At the PET-OMat-S (machine-learned potential) level, In2GaP3 in I-4m2 shows an atomic volume of 24.5 Å³ per atom. According to PBEsol+D3(BJ), antiperovskite Sr3PbO in Pm-3m has an atomic volume of 25.8 Å³ per atom. In experiments on it, the volume is 27.32 Å³/atom (diffraction). According to AM05, MgGeN2 in P3m1 (-0.75% biaxial strain in the (0001) plane) has an atomic volume of 12.1 Å³ per atom. At the DFT-LDA level, ZB indium(III) phosphide shows an atomic volume of 24.8 Å³ per atom. When it is measured, the volume is 25.03 Å³/atom (diffraction). At the DFT (PBEsol) level, A-type lanthana (at a pressure of 4 GPa) shows an atomic volume of 15.5 Å³ per atom. As measured, La2O3 (Ia-3) at ambient pressure has a volume of 18.62 Å³/atom (diffraction). At the r2SCAN meta-GGA level, BaZn in Pm-3m, cubic shows an atomic volume of 34.0 Å³ per atom. According to DFT-LDA, HfWSi in P3m1, trigonal has an atomic volume of 17.0 Å³ per atom. According to DFT (PBEsol), antifluorite disodium oxide has an atomic volume of 14.1 Å³ per atom. In experiments on it, the volume is 14.25 Å³/atom (diffraction). At the DFT (PBEsol) level, RbO₃Br in R3m, rhombohedral (biaxial ε∥ = +1%, (0001) plane) shows an atomic volume of 17.8 Å³ per atom. According to r2SCAN meta-GGA, zinc-blende cadmium telluride has an atomic volume of 35.0 Å³ per atom. As measured, it has a volume of 34.01 Å³/atom (diffraction). At the DFT (PBEsol) level, B2 ruthenium aluminide in Pm-3m, cubic (at a pressure of 10 GPa) shows an atomic volume of 12.6 Å³ per atom. Experimentally, RuAl (Pm-3m) at ambient pressure has a volume of 13.39 Å³/atom (diffraction). According to PET-OMAD-S (machine-learned potential), LiBaBi in P6₃/mmc, hexagonal has an atomic volume of 32.3 Å³ per atom. At the DFT (PBE) level, WIrGe2 in Fm-3m shows an atomic volume of 15.0 Å³ per atom. According to DFT (PBE), AlBN₂ in R3m, rhombohedral (biaxial ε∥ = -1%, (11-20) plane) has an atomic volume of 8.3 Å³ per atom. According to LAK, zinc telluride (ZnTe) in F-43m, cubic (biaxial ε∥ = +1%, (001) plane) has an atomic volume of 30.4 Å³ per atom. As measured, unstrained ZnTe (F-43m) has a volume of 28.08 Å³/atom (diffraction). According to r2SCAN meta-GGA, AlB2-type magnesium diboride in P6/mmm, hexagonal has an atomic volume of 9.5 Å³ per atom. In the lab, it shows a volume of 9.68 Å³/atom (diffraction). At the rigid-ion Morse (force field) level, SiGeO₄ in Cmmm, orthorhombic shows an atomic volume of 8.9 Å³ per atom. At the PBE+D3(BJ)+SOC level, perovskite barium tin oxide (at a pressure of 10 GPa) shows an atomic volume of 13.7 Å³ per atom. In the lab, BaSnO3 (Pm-3m) at ambient pressure shows a volume of 13.87 Å³/atom (diffraction). At the DFT (PBEsol) level, zinc-blende gallium(III) phosphide in F-43m, cubic shows an atomic volume of 20.1 Å³ per atom. When it is measured, the volume is 20.24 Å³/atom (diffraction). At the DFT (PBE) level, hcp Sc in P63/mmc shows an atomic volume of 24.7 Å³ per atom. Measurements on it find a volume of 24.81 Å³/atom (diffraction). At the MACE-MPA-0 (machine-learned potential) level, AlB2-type zirconium diboride (biaxial ε∥ = -1%, (10-10) plane) shows an atomic volume of 10.3 Å³ per atom. Experimentally, unstrained ZrB2 (P6/mmm) has a volume of 10.18 Å³/atom (diffraction). At the PET-MAD-S 1.6 (machine-learned potential) level, K4ZnAs2 in R-3m (-1% biaxial strain in the (0001) plane) shows an atomic volume of 35.6 Å³ per atom. As measured, unstrained K4ZnAs2 (R-3m) has a volume of 36.67 Å³/atom (293 K, diffraction). According to DFT-LDA, Hg2SeTe in P-4m2 has an atomic volume of 30.6 Å³ per atom. At the PET-OMAD-S (machine-learned potential) level, sodium azide (NaN₃) in R-3m, rhombohedral (+1% uniaxial deformation along [0001]) shows an atomic volume of 14.7 Å³ per atom.